Calculated properties

compound & symmetry & system & theory & remark & result & measured \\
\hline
SnTi$_3$ & Pm$\bar{3}$m & - & PET-OMat-S (machine-learned potential) & without LO-TO splitting & highest zone-center phonon frequency 231 cm-1 & - \\
SSeSn & C2/m & +2% uniaxial strain along [010] & PBEsol0 & - & computed smallest direct gap 2.079 eV & - \\
GeSi$_4$Sn & Imm2 & -0.75% biaxial strain in the (001) plane & HSE06@PBE & doubtful: the step to a band edge, which was taken from another method's bands, may not hold here & computed smallest direct gap 0.936 eV & - \\
HfWSiGeO8 & Imm2 & - & SevenNet-0 (machine-learned potential) & without LO-TO splitting & highest zone-center phonon frequency 797 cm-1 & - \\
HgP$_2$Rb$_4$ & R$\bar{3}$m & - & PBEsol & - & volume 38.9 Å³/atom & - \\
MnTe & Cmc21 & +0.75% uniaxial strain along [010] & PBEsol & - & lattice constant a 4.371 Å; lattice constant b 7.433 Å; lattice constant c 7.166 Å; density 5.207 g/cm³; mean distance to the nearest neighbour 2.658 Å; shortest distance from Te to its first shell of neighbours 2.658 Å & unstrained MnTe (hexagonal, P63/mmc): density = 6 g/cm³ (298 K) \\
WMoS2Se2 & Pm & - & GFN1-xTB (tight binding) & - & volume 18.2 Å³/atom & - \\
MoNb2N3 & P-3m1 & - & PBE & - & volume 10.5 Å³/atom & - \\
ZrAlN & P31m & - & PBE & - & density 5.343 g/cm³; mean distance to the nearest neighbour 2.129 Å; lattice constant a 5.304 Å; lattice constant c 5.059 Å; mean distance from the Zr site to its 3 nearest neighbours 2.378 Å & - \\
tetranickel nitride & P$\bar{4}$3m & +2% biaxial strain in the (001) plane & PBEsol & - & computed band gap 0.00 eV & - \\
Fe$_2$O$_7$Rb$_2$Sb$_2$ & P$\bar{3}$m1 & - & PBE+U & - & formation energy -1.84 eV/atom & - \\
NbHfSr2O6 & P4/mmm & - & PBEsol & - & volume 13.4 Å³/atom & - \\
Nb2CrSe4 & C2/m & +1% uniaxial strain along [100] & r2SCAN & doubtful & volume 19.0 Å³/atom & unstrained Nb2CrSe4 (C2/m): volume = 19.17 Å³/atom (diffraction) \\
zirconium silicate & Fmmm & - & rigid-ion Morse (force field) & doubtful: it relaxed to a cell whose proportions differ from the given one's by over 8% & volume 25.1 Å³/atom & ZrSiO4 (I41/amd): volume = 10.86 Å³/atom (diffraction) \\
Ni$_2$Pt & P2$_1$/m & spins ferromagnetic & r2SCAN & - & volume 12.5 Å³/atom & - \\
AsP2 & P21/m & - & PBE+D3(BJ) & - & shortest distance from As to another atom 2.370 Å & - \\